Formula, Symmetry, Case, Method, Remark, Result, experimental value
NbTi3Si2Ge2, Pmmm, +0.75% uniaxial strain along [001], PBE, -, V/N 15.8 A^3/atom, -
Hg2SSe, P-4m2, -, r2SCAN+D3(BJ)-ATM, -, bulk elastic modulus 56 GPa, -
HfSn3O8, I-42m, at 2.5 GPa, r2SCAN, -, directionally averaged hole effective mass (harmonic mean) 1.567 m₀, -
RbLaF4, R-3m, +1.6% biaxial strain in the (0001) plane, LDA, doubtful, electron band mass 0.53 m₀, -
ordered GaP0.5As0.25Sb0.25, I-4, -, GFN1-xTB (tight binding), -, bulk elastic modulus 63 GPa, -
RuHfSr2O6, P4/mmm, -, PBEsol, -, E_f -2.68 eV atom⁻¹, -
sodium orthogermanate, P-1, -, PBE0@PBE, -, calculated E_gap 5.37 eV, -
NbMoAl4, F222, at 5 GPa, revTPSS, -, density of states within about 0.2 eV of the Fermi energy 0.803 states/eV per atom, -
tin carbide, P63mc, "initial symmetry P63mc, configuration 1", r2SCAN, -, energy per atom referenced to the R3m structure -1.40 meV atom⁻¹, -
Al4Ge, R-3m, -, LDA, -, E_f 0.30 eV atom⁻¹, -
cupric oxide, P42/mmc, -, PBEsol, -, V/N 10.7 A^3/atom, CuO (C2/c): volume 9.85 Å³/atom (diffraction)
ordered InP0.125As0.75Sb0.125, Pmm2, -, PBE+D3(BJ), -, calculated E_gap 0.00 eV, -
GeGaSbSe4, I-4m2, -, rev-vdW-DF2, -, density of states within about 0.2 eV of the Fermi energy 0.208 states/eV per atom, -
Al4AsP3, P-43m, -, PBE, -, lowest zone-center optical phonon frequency (negative if imaginary) 120.8 1/cm, -
Ta2NbP3, P-62m, at 4 GPa, PBEsol, -, N(EF) 0.379 states/eV per atom, -
AsSbSTe2, -, "sheet, +3.2% biaxial strain in its plane", RPBE, doubtful, ionization potential 5.75 eV, -